Simulation summary

CoNi2Al3 (P-3m1); HSE06; volume: 11.6 Å³ per atom
Au2InGaO4 (Pmma); r²SCAN+D3(BJ)-ATM; volume: 13.3 Å³ per atom
RhTeS2 (C2/m); N12; volume: 20.5 Å³ per atom
Sc3Sb2 (R-3m); HSE06; volume: 25.7 Å³ per atom
AlSc2Y2N5 (R3m), +1% uniaxial strain along [1-100]; CAM-B3LYP+SOC; volume: 12.1 Å³ per atom
AlIn2NAs2 (I-4m2), +0.5% biaxial strain in the (001) plane; MS1; volume: 22.1 Å³ per atom
CsSnSb (R3m); LDA; volume: 38.6 Å³ per atom
Sn8CoFe3 (P422); HSEsol (remark: doubtful: the cell isn't fully relaxed); volume: 19.3 Å³ per atom
SnAl2ZnO6 (P-3m1), +0.8% biaxial strain in the (0001) plane; r²SCAN+D3(BJ); volume: 11.1 Å³ per atom
AlMn2 (Fmmm); PBEsol; volume: 11.2 Å³ per atom
InKSe2 (I-4m2); TPSS; volume: 30.4 Å³ per atom [lab value: InKSe2 (C2/c): volume = 31.17 Å³/atom (diffraction)]
Cd2ZnS3 (Cmc2_1); PET-MAD-S 1.6 (machine-learned potential); volume: 23.2 Å³ per atom
NbW4Mo (C2/m), at 2 GPa; HSE06; volume: 15.9 Å³ per atom
cuprite (red copper oxide), +3% biaxial strain in the (111) plane; r2SCAN; volume: 12.9 Å³ per atom [lab value: unstrained Cu2O (Pn-3m): volume = 12.96 Å³/atom (diffraction)]
IrLuSi3 (I4mm); SevenNet-0 (machine-learned potential); volume: 16.9 Å³ per atom
PtGaGe (F-43m); MS-B86bl; volume: 17.6 Å³ per atom
HgCd2S2Te (Imm2); r2SCAN; volume: 28.6 Å³ per atom
SbTe5 (P2/m); r2SCAN; volume: 33.4 Å³ per atom
rock-salt SrTe (Fm-3m); PET-OMat-S+D3(BJ) (machine-learned potential); volume: 36.3 Å³ per atom
ScZr2ZnN (P4/mmm); SG4; volume: 16.8 Å³ per atom
ordered In0.25Ga0.75Sb0.25As0.75 (Pm); PET-OMat-S (machine-learned potential); volume: 26.9 Å³ per atom
Be2Si2Bi3Sb (C2); optPBE-vdW; volume: 27.4 Å³ per atom
AlFe2MoN (P4/mmm); PBEsol; volume: 11.5 Å³ per atom
CuPt2Mo4Nb (P-4m2); r²SCAN+SOC; volume: 15.4 Å³ per atom